DFT results

TlSmGeBr₆ (P312)
functional: r2SCAN+rVV10 shifted to the HSE06 gap
long-wavelength index of refraction: 2.07
electronic dielectric constant: 4.29
index of refraction at 589 nm: 2.17
double refraction at long wavelengths: 0.032
refractive-index anisotropy at 589 nm: 0.042
Abbe value: 15

LiTlZrF₆ (P3̄1c)
functional: r2SCAN shifted to the HSE06 gap
long-wavelength index of refraction: 1.55
electronic dielectric constant: 2.42
index of refraction at 589 nm: 1.57
double refraction at long wavelengths: 0.001
refractive-index anisotropy at 589 nm: 0.001
Abbe value: 46

CsAlH₂ (Cmcm)
functional: r2SCAN shifted to the HSE06 gap
long-wavelength index of refraction: 2.23
electronic dielectric constant: 4.98
index of refraction at 589 nm: 2.20
double refraction at long wavelengths: 0.800
refractive-index anisotropy at 589 nm: 0.693
photon energy at which the direct absorption coefficient reaches 1 μm⁻¹: 1.39 eV

C12H9N3O2S (P-1)
functional: r2SCAN+rVV10 shifted to the HSE06 gap
long-wavelength index of refraction: 1.86
electronic dielectric constant: 3.47
index of refraction at 589 nm: 1.93
double refraction at long wavelengths: 0.366
refractive-index anisotropy at 589 nm: 0.429
Abbe value: 17

TlAg₃Cl₂F₆ (C2/m)
functional: r2SCAN shifted to the HSE06 gap
long-wavelength index of refraction: 3.79
electronic dielectric constant: 14.3
index of refraction at 589 nm: 1.42
double refraction at long wavelengths: 2.916
refractive-index anisotropy at 589 nm: 0.704
photon energy at which the direct absorption coefficient reaches 1 μm⁻¹: 0.75 eV

Rb2NaTiCl6 (C2/m)
functional: r2SCAN+U+rVV10 shifted to the HSE06 gap
long-wavelength index of refraction: 1.69
electronic dielectric constant: 2.86
index of refraction at 589 nm: 1.72
double refraction at long wavelengths: 0.014
refractive-index anisotropy at 589 nm: 0.017
Abbe value: 31

TlSbO₂ (C2/c)
functional: r2SCAN+rVV10 shifted to the HSE06 gap
long-wavelength index of refraction: 2.30
electronic dielectric constant: 5.31
index of refraction at 589 nm: 2.44
double refraction at long wavelengths: 0.158
refractive-index anisotropy at 589 nm: 0.200
photon energy at which the direct absorption coefficient reaches 1 μm⁻¹: 3.29 eV

platinic sulfate (Pt(SO₄)₂) (P2₁/c)
functional: r2SCAN+rVV10 shifted to the HSE06 gap
long-wavelength index of refraction: 2.85
electronic dielectric constant: 8.12
index of refraction at 589 nm: 1.78
double refraction at long wavelengths: 0.701
refractive-index anisotropy at 589 nm: 0.978
photon energy at which the direct absorption coefficient reaches 1 μm⁻¹: 0.94 eV

KPbSb (P6₃mc)
functional: r2SCAN shifted to the HSE06 gap+SOC
long-wavelength index of refraction: 3.81
electronic dielectric constant: 14.5
index of refraction at 589 nm: 3.73
double refraction at long wavelengths: 0.935
refractive-index anisotropy at 589 nm: 1.166
photon energy at which the direct absorption coefficient reaches 1 μm⁻¹: 0.35 eV

Rb₂PbCd₂Se₄ (C2/m)
functional: r2SCAN shifted to the HSE06 gap+SOC
long-wavelength index of refraction: 2.50
electronic dielectric constant: 6.24
index of refraction at 589 nm: 2.81
double refraction at long wavelengths: 0.066
refractive-index anisotropy at 589 nm: 0.151
photon energy at which the direct absorption coefficient reaches 1 μm⁻¹: 2.30 eV

Cs₂Rb₃KF₆ (C2/m)
functional: r2SCAN shifted to the HSE06 gap
long-wavelength index of refraction: 1.46
electronic dielectric constant: 2.14
index of refraction at 589 nm: 1.47
double refraction at long wavelengths: 0.001
refractive-index anisotropy at 589 nm: 0.001
Abbe value: 85

Ca₂PN₃ (Cmce)
functional: r2SCAN shifted to the HSE06 gap
long-wavelength index of refraction: 2.13
electronic dielectric constant: 4.54
index of refraction at 589 nm: 2.19
double refraction at long wavelengths: 0.072
refractive-index anisotropy at 589 nm: 0.085
Abbe value: 27

MnVP₂O₇ (C2)
functional: r2SCAN+U shifted to the HSE06 gap
long-wavelength index of refraction: 1.72
electronic dielectric constant: 2.97
index of refraction at 589 nm: 1.74
double refraction at long wavelengths: 0.031
refractive-index anisotropy at 589 nm: 0.035
Abbe value: 51

molybdenum(IV) telluride (MoTe₂) (P6̄m2)
functional: r2SCAN+rVV10 shifted to the HSE06 gap
long-wavelength index of refraction: 3.79
electronic dielectric constant: 14.3
index of refraction at 589 nm: 4.86
double refraction at long wavelengths: 0.833
refractive-index anisotropy at 589 nm: 1.429
photon energy at which the direct absorption coefficient reaches 1 μm⁻¹: 1.43 eV
experiment: MoTe2 (2H, P63/mmc): refractive index = 4.9 (single crystal, in the basal plane, 77 K, long-wavelength limit, n-type), electronic permittivity = 20.3 (in the basal plane, infrared reflectivity); MoTe2 (P63/mmc): size of the birefringence = 1.54 (roughly, negative, for light of 1,550 nm, by spectroscopic ellipsometry, on exfoliated multilayer flakes)

ZnMnS2 (P3m1)
functional: r2SCAN shifted to the HSE06 gap
long-wavelength index of refraction: 2.31
electronic dielectric constant: 5.33
index of refraction at 589 nm: 2.42
double refraction at long wavelengths: 0.031
refractive-index anisotropy at 589 nm: 0.046
Abbe value: 15

Cs₃Tl₂NpCl₉ (P3̄m1)
functional: r2SCAN+rVV10 shifted to the HSE06 gap
long-wavelength index of refraction: 1.84
electronic dielectric constant: 3.40
index of refraction at 589 nm: 1.88
double refraction at long wavelengths: 0.015
refractive-index anisotropy at 589 nm: 0.147
photon energy at which the direct absorption coefficient reaches 1 μm⁻¹: 1.73 eV

Sr2GaNbO6 (Fm-3m)
functional: r2SCAN shifted to the HSE06 gap
long-wavelength index of refraction: 2.05
electronic dielectric constant: 4.19
index of refraction at 589 nm: 2.09
Abbe value: 32
photon energy at which the direct absorption coefficient reaches 1 μm⁻¹: 5.02 eV
computed absorption onset energy minus bandgap: 0.16 eV

LaMnInS₃ (Pnma)
functional: r2SCAN shifted to the HSE06 gap
long-wavelength index of refraction: 2.75
electronic dielectric constant: 7.58
index of refraction at 589 nm: 3.22
double refraction at long wavelengths: 0.063
refractive-index anisotropy at 589 nm: 0.289
photon energy at which the direct absorption coefficient reaches 1 μm⁻¹: 2.17 eV

RbCo₂ScBr₈ (C2/m)
functional: r2SCAN+U+rVV10 shifted to the HSE06 gap
long-wavelength index of refraction: 1.86
electronic dielectric constant: 3.47
index of refraction at 589 nm: 1.92
double refraction at long wavelengths: 0.035
refractive-index anisotropy at 589 nm: 0.040
Abbe value: 20

Sr₃V(BO₃)₃ (R3̄)
functional: r2SCAN+U shifted to the HSE06 gap
long-wavelength index of refraction: 1.75
electronic dielectric constant: 3.06
index of refraction at 589 nm: 1.77
double refraction at long wavelengths: 0.023
refractive-index anisotropy at 589 nm: 0.026
Abbe value: 55

AgIn₅S₈ (F4̄3m)
functional: r2SCAN shifted to the HSE06 gap
long-wavelength index of refraction: 2.59
electronic dielectric constant: 6.70
index of refraction at 589 nm: 2.80
photon energy at which the direct absorption coefficient reaches 1 μm⁻¹: 2.27 eV
computed absorption onset energy minus bandgap: 1.32 eV
photon energy at which the direct absorption coefficient reaches 10 μm⁻¹: 3.05 eV

Na₂BiInCl₆ (R3)
functional: r2SCAN+rVV10 shifted to the HSE06 gap
long-wavelength index of refraction: 1.94
electronic dielectric constant: 3.75
index of refraction at 589 nm: 2.02
double refraction at long wavelengths: 0.003
refractive-index anisotropy at 589 nm: 0.001
Abbe value: 15

BaMnSn₂Br₈ (P1̄)
functional: r2SCAN+U+rVV10 shifted to the HSE06 gap
long-wavelength index of refraction: 2.15
electronic dielectric constant: 4.62
index of refraction at 589 nm: 2.25
double refraction at long wavelengths: 0.074
refractive-index anisotropy at 589 nm: 0.100
Abbe value: 15

BaCe₂CoS₅ (I4/mcm)
functional: r2SCAN shifted to the HSE06 gap
long-wavelength index of refraction: 2.48
electronic dielectric constant: 6.15
index of refraction at 589 nm: 2.76
double refraction at long wavelengths: 0.087
refractive-index anisotropy at 589 nm: 0.326
photon energy at which the direct absorption coefficient reaches 1 μm⁻¹: 2.32 eV

CuV₃O₈ (P1̄)
functional: r2SCAN shifted to the HSE06 gap
long-wavelength index of refraction: 2.30
electronic dielectric constant: 5.27
index of refraction at 589 nm: 2.50
double refraction at long wavelengths: 0.201
refractive-index anisotropy at 589 nm: 0.299
photon energy at which the direct absorption coefficient reaches 1 μm⁻¹: 2.59 eV

CsUV₃O₁₁ (P2₁/c)
functional: r2SCAN+rVV10 shifted to the HSE06 gap
long-wavelength index of refraction: 2.17
electronic dielectric constant: 4.71
index of refraction at 589 nm: 2.28
double refraction at long wavelengths: 0.007
refractive-index anisotropy at 589 nm: 0.064
Abbe value: 13

K₆I₅Br (C2/m)
functional: r2SCAN shifted to the HSE06 gap+SOC
long-wavelength index of refraction: 1.71
electronic dielectric constant: 2.92
index of refraction at 589 nm: 1.75
double refraction at long wavelengths: 0.000
refractive-index anisotropy at 589 nm: 0.000
Abbe value: 28

Pr2SiO4Te (P21/c)
functional: r2SCAN shifted to the HSE06 gap
long-wavelength index of refraction: 2.25
electronic dielectric constant: 5.07
index of refraction at 589 nm: 2.38
double refraction at long wavelengths: 0.159
refractive-index anisotropy at 589 nm: 0.212
photon energy at which the direct absorption coefficient reaches 1 μm⁻¹: 3.18 eV

AgCu₃Cl₄ (I4̄2m)
functional: r2SCAN shifted to the HSE06 gap
long-wavelength index of refraction: 1.98
electronic dielectric constant: 3.93
index of refraction at 589 nm: 2.13
double refraction at long wavelengths: 0.011
refractive-index anisotropy at 589 nm: 0.008
photon energy at which the direct absorption coefficient reaches 1 μm⁻¹: 2.21 eV

Ba₂CeNiO₅ (Cmc2₁)
functional: r2SCAN+U shifted to the HSE06 gap
long-wavelength index of refraction: 2.02
electronic dielectric constant: 4.08
index of refraction at 589 nm: 2.08
double refraction at long wavelengths: 0.133
refractive-index anisotropy at 589 nm: 0.153
Abbe value: 22

P2Se (P21/m)
functional: r2SCAN+rVV10 shifted to the HSE06 gap
long-wavelength index of refraction: 4.22
electronic dielectric constant: 17.8
index of refraction at 589 nm: 3.66
double refraction at long wavelengths: 1.611
refractive-index anisotropy at 589 nm: 1.090
photon energy at which the direct absorption coefficient reaches 1 μm⁻¹: 0.92 eV

Rb₃Mn₂Br₇ (I4/mmm)
functional: r2SCAN+U+rVV10 shifted to the HSE06 gap
long-wavelength index of refraction: 1.80
electronic dielectric constant: 3.23
index of refraction at 589 nm: 1.84
double refraction at long wavelengths: 0.004
refractive-index anisotropy at 589 nm: 0.005
Abbe value: 28